Calculated properties

| Formula | Symmetry | System | measured | Functional | Remark | Formation energy [eV per atom] |
|---|---|---|---|---|---|---|
| BeO | P42/mnm | - | BeO (P63mc): formation enthalpy -611 kJ/mol (from combustion enthalpy of the element) | r2SCAN | - | -2.96 |
| lanthanum yttrium oxide (LaYO<sub>3</sub>) | No. 73 | - | - | r2SCAN | - | -3.75 |
| BaAuAs | No. 194 | - | - | r2SCAN+rVV10 | - | -1.08 |
| Zr<sub>7</sub>S<sub>12</sub> | No. 2 | - | - | r2SCAN | - | -1.82 |
| Sn<sub>4</sub>Te<sub>5</sub> | No. 164 | - | - | r2SCAN+rVV10 | - | -0.26 |
| Ca2N | P-3m1 | - | - | r2SCAN+rVV10 | - | -0.93 |
| PrVO3 | P21/c | - | - | r2SCAN+U | - | -3.19 |
| Pt0.75Sc2.25In | Pm-3m | random alloy | - | r2SCAN | The cell didn't keep the structure that is given, since its atoms moved up to 2.8 Å from their sites and it was strained by 13%, so its values are those of a distorted form | -0.68 |
| C14H22Cd2N6O12 | P-1 | - | - | r2SCAN+rVV10 | - | -0.45 |
| CuAl0.25In0.75S2 | I-42d | random alloy | - | r2SCAN | - | -0.72 |
| AgCr2Te4 | Fd-3m | - | - | r2SCAN+rVV10 | - | -0.36 |
| CuAsBr | No. 166 | - | - | r2SCAN+rVV10 | - | -0.26 |
| Cu<sub>2</sub>GeSe<sub>2.267</sub>S<sub>0.733</sub> | No. 44 | random-alloy phase | - | r2SCAN | - | -0.32 |
| GaAs<sub>0.745</sub>P<sub>0.255</sub> | No. 216 | random-alloy phase | - | r2SCAN | - | -0.47 |
| Ca<sub>2</sub>La<sub>2</sub>Pd<sub>15</sub> | No. 166 | - | - | r2SCAN | - | -0.55 |
| Cu<sub>0.667</sub>Ni<sub>0.333</sub>Nb<sub>2</sub>O<sub>6</sub> | No. 60 | random-alloy phase | - | r2SCAN+U | - | -2.56 |
| Zr<sub>0.515</sub>Sn<sub>0.485</sub>Se<sub>2</sub> | No. 164 | random-alloy phase | - | r2SCAN+rVV10 | - | -0.98 |
| Cr0.75Mn0.25As | P63/mmc | random alloy | - | r2SCAN | - | -0.41 |
| Ca<sub>4</sub>GeN<sub>4</sub> | No. 14 | - | - | r2SCAN | - | -0.99 |
| Zr5Si1.5Ga1.5 | P63/mcm | random alloy | - | r2SCAN | - | -0.73 |
| CuRh2SSe3 | Fd-3m | random alloy | - | r2SCAN | - | -0.50 |
| HgCdTe<sub>2</sub> | No. 115 | - | - | r2SCAN+rVV10 | - | -0.33 |
| Bi<sub>2</sub>Te<sub>2</sub>Se<sub>0.467</sub>S<sub>0.533</sub> | No. 166 | random-alloy phase | - | r2SCAN+rVV10 | - | -0.34 |
| dicopper tin trisulfide (Cu<sub>2</sub>SnS<sub>3</sub>) | No. 9 | - | formation enthalpy -263.8 kJ/mol (powder, measured enthalpy of 2CuS + SnS reaction) | r2SCAN | - | -0.42 |